Computed values

WZrTeO8 [P2] was studied in r2SCAN meta-GGA, where its mean atomic volume equals 12.9 Å³ per atom.

Ta2BiLi4SbO12 [Pc] was studied in r2SCAN+rVV10, where its magnetization M equals 0.00 μB per atom.

The (100) face of Zr3Sb [P42/n] was studied in DFT (PBEsol), where its E_vac − E_F equals 3.59 eV.

Within r2SCAN meta-GGA, the (211) face of Co4Fe3Si [Im-3m] is found to have a γ_surf of 2.83 J/m².

Fe2P-type Pt2Ge (compare: structure) was studied in RPBE, where its RPBE equilibrium volume equals 16.16 Å³ per atom and its energy of formation E_f at the RPBE level equals -0.339 eV atom⁻¹.

Hf3Sc2KB8O2 [R-3m] was studied in r2SCAN meta-GGA, where its E_form equals -1.48 eV atom⁻¹.

CuLaSrSe3 [Pnma] was studied in r2SCAN meta-GGA, where its bulk modulus K equals 58 GPa.

Within r2SCAN+rVV10, Mo2In3Te4Se3 [P-6] is found to have an E_form of -0.46 eV atom⁻¹.

Within r2SCAN meta-GGA, SnSr4Te2 [I-42d] (NSP calculation) is found to have a mean atomic volume of 36.5 Å³ per atom.

Li2CuGeS4 [I-42m] was studied in r2SCAN meta-GGA, where its E_form equals -0.78 eV atom⁻¹.

Zn8MgCa7O16 [Pmn21] (NSP calculation) was studied in r2SCANh, where its volumetric mass density equals 4.81 g/cm3.

Within r2SCAN meta-GGA, BeB12H10 [C2/c] is found to have a volumetric mass density of 1.18 g/cm3, an E_hull (compound itself excluded from the hull) of -11 meV/atom and a cohesive energy of the solid of 4.62 eV atom⁻¹.

Within r2SCAN meta-GGA, Au4BaK2 [R-3m] is found to have a mean atomic volume of 36.4 Å³ per atom.

A neutral N monovacancy (V_N) in HgCa2N2 [I4/mmm] was studied in r2SCAN+rVV10, where its total magnetic moment change ΔM upon vacancy formation equals 0.00 μ_B.

Within r2SCAN meta-GGA, the (11-20) face of Al2MnSi [P63/mmc] is found to have a γ_surf of 1.35 J/m².

The (10-10) face of Zr4ZnN3 [P63/mmc] was studied in r2SCAN meta-GGA, where its E_vac − E_F equals 2.88 eV.

Within r2SCAN meta-GGA, the (103) face of GaCoSc2 [P4/mmm] is found to have a γ_surf of 1.68 J/m².

Within r2SCAN meta-GGA, Ge2SiO6 [P42/mnm] is found to have a bulk modulus K of 271 GPa.

ZrSn3O8 [Cmmm] was studied in r2SCAN meta-GGA, where its mean atomic volume equals 12.3 Å³ per atom.

Within r2SCAN meta-GGA, the (310) face of anti-rutile Ti2N is found to have a γ_surf of 2.61 J/m².

Within r2SCAN meta-GGA, the (102) face of Pt4Ir4W3Ta [Amm2] is found to have a γ_surf of 2.72 J/m².

Within PBEsol ΔSCF, scaled to measurement, Al2Sr3N4 [Pnna] is found to have an estimated lowest 4f→5d absorption energy of Ce³⁺ of 2.46 eV.

A neutral Ga monovacancy (V_Ga) in Ir2Ga3Y3O12 [Ia-3d] was studied in r2SCAN meta-GGA, where its total magnetic moment change ΔM upon vacancy formation equals 3 μ_B.

CuTiRuO6 [Cmmm] was studied in r2SCANh, where its mean atomic volume equals 10.1 Å³ per atom.